Simulation summary

Calculations on Zn3SeTe2 (P3m1) with PET-OMAD-S (machine-learned potential) yield a GH of 24.52 GPa, a Hill Young's modulus EH of 63.72 GPa, an elastic modulus C11 of 91.92 GPa, an elastic modulus C12 of 36.31 GPa, an elastic modulus C13 of 30.75 GPa and an elastic modulus C33 of 97.21 GPa.
With Stillinger-Weber (force field), we obtain for Hg2ZnS2Se (P3m1, trigonal) a GH of 25.69 GPa, a Hill Young's modulus EH of 68.62 GPa, an elastic modulus C11 of 105.5 GPa, an elastic modulus C12 of 52.97 GPa, an elastic modulus C13 of 48.99 GPa and an elastic modulus C33 of 113.7 GPa.
Calculations on FeIr6Au (P4/mmm, tetragonal) with MACE-MPA-0 (machine-learned potential) yield a GH of 140.9 GPa, a Hill Young's modulus EH of 366.3 GPa, an elastic modulus C11 of 451.5 GPa, an elastic modulus C12 of 240.5 GPa, an elastic modulus C13 of 228.9 GPa and an elastic modulus C33 of 448.6 GPa.
Calculations on Ba2FeNbO6 (P4/mmm, tetragonal) with SevenNet-l3i5 (machine-learned potential) yield a GH of 82.04 GPa, a Hill Young's modulus EH of 205.9 GPa, an elastic modulus C11 of 269.8 GPa, an elastic modulus C12 of 94.12 GPa, an elastic modulus C13 of 88.98 GPa and an elastic modulus C33 of 193.4 GPa.
With MACE-MPA-0 (machine-learned potential), we obtain for PbGeSi14 (P-42m) a GH of 39.90 GPa, a Hill Young's modulus EH of 102.3 GPa, an elastic modulus C11 of 115.4 GPa, an elastic modulus C12 of 58.40 GPa, an elastic modulus C13 of 59.40 GPa and an elastic modulus C33 of 116.2 GPa.
With PBEsol, we obtain for GeSnO3 (Pm-3m, cubic) a GH of 76.82 GPa, a Hill Young's modulus EH of 200.2 GPa, an elastic modulus C11 of 316.5 GPa, an elastic modulus C12 of 95.61 GPa and an elastic modulus C44 of 60.03 GPa.
With PET-MAD-S 1.6 (machine-learned potential), we obtain for CdHgSTe (Pmm2, orthorhombic) a GH of 14.87 GPa, a Hill Young's modulus EH of 40.37 GPa, a νH of 0.357, a polycrystalline longitudinal sound velocity of 3.209 km/s, a vt (polycrystal) of 1.513 km/s and a Debye temperature (elastic) of 162.8 K.
Calculations on HfNb2CN2 (P3m1) with SevenNet-0 (machine-learned potential) yield a GH of 96.75 GPa, a Hill Young's modulus EH of 263.1 GPa, an elastic modulus C11 of 422.9 GPa, an elastic modulus C12 of 232.5 GPa, an elastic modulus C13 of 268.7 GPa and an elastic modulus C33 of 429.7 GPa.
In experiments on AlN (P63mc), the shear modulus is 135 GPa (isotropic average of measured elastic constants). In experiments on AlN (hexagonal, P63mc), the Young's modulus is 310 GPa. Calculations on 3C-AlN with PBEsol yield a GH of 119.5 GPa, a Hill Young's modulus EH of 299.5 GPa, an elastic modulus C11 of 287.9 GPa, an elastic modulus C12 of 159.0 GPa and an elastic modulus C44 of 180.6 GPa.
With MACE-MPA-0 (machine-learned potential), we obtain for MoSiAs (P4/nmm, tetragonal) a GH of 82.38 GPa, a Hill Young's modulus EH of 215.5 GPa, an elastic modulus C11 of 247.2 GPa, an elastic modulus C12 of 170.4 GPa, an elastic modulus C13 of 131.8 GPa and an elastic modulus C33 of 325.9 GPa.
Calculations on TaRuCN (P4/mmm) with PET-MAD-S 1.6 (machine-learned potential) yield a GH of 67.58 GPa, a Hill Young's modulus EH of 188.7 GPa, an elastic modulus C11 of 400.4 GPa, an elastic modulus C12 of 345.1 GPa, an elastic modulus C13 of 171.3 GPa and an elastic modulus C33 of 542.2 GPa.
With SevenNet-l3i5 (machine-learned potential), we obtain for HfZrTi2N4 (C2/m, monoclinic) a GH of 124.0 GPa, a Hill Young's modulus EH of 319.0 GPa, a νH of 0.287, a polycrystalline longitudinal sound velocity of 7.164 km/s, a vt (polycrystal) of 3.918 km/s and a Debye temperature (elastic) of 587.8 K.
Calculations on InGaSe2 (P-6m2, hexagonal) with SevenNet-l3i5+D3(BJ) (machine-learned potential) yield a GH of 12.06 GPa, a Hill Young's modulus EH of 32.06 GPa, an elastic modulus C11 of 64.99 GPa, an elastic modulus C12 of 32.00 GPa, an elastic modulus C13 of 13.91 GPa and an elastic modulus C33 of 43.58 GPa.
With PET-MAD-S 1.6 (machine-learned potential), we obtain for Pt2AuAg (P2/m, monoclinic) a GH of 46.06 GPa, a Hill Young's modulus EH of 126.9 GPa, a νH of 0.377, a polycrystalline longitudinal sound velocity of 3.620 km/s, a vt (polycrystal) of 1.608 km/s and a Debye temperature (elastic) of 213.5 K.
With MACE-MPA-0 (machine-learned potential), we obtain for Ta4Al3C6 (P63/mmc, hexagonal) a GH of 146.4 GPa, a Hill Young's modulus EH of 371.8 GPa, an elastic modulus C11 of 511.4 GPa, an elastic modulus C12 of 199.3 GPa, an elastic modulus C13 of 167.5 GPa and an elastic modulus C33 of 371.7 GPa.
Calculations on Zn4S3Se (P3m1, trigonal) with SevenNet-l3i5 (machine-learned potential) yield a GH of 26.83 GPa, a Hill Young's modulus EH of 70.77 GPa, an elastic modulus C11 of 103.1 GPa, an elastic modulus C12 of 51.25 GPa, an elastic modulus C13 of 39.54 GPa and an elastic modulus C33 of 118.9 GPa.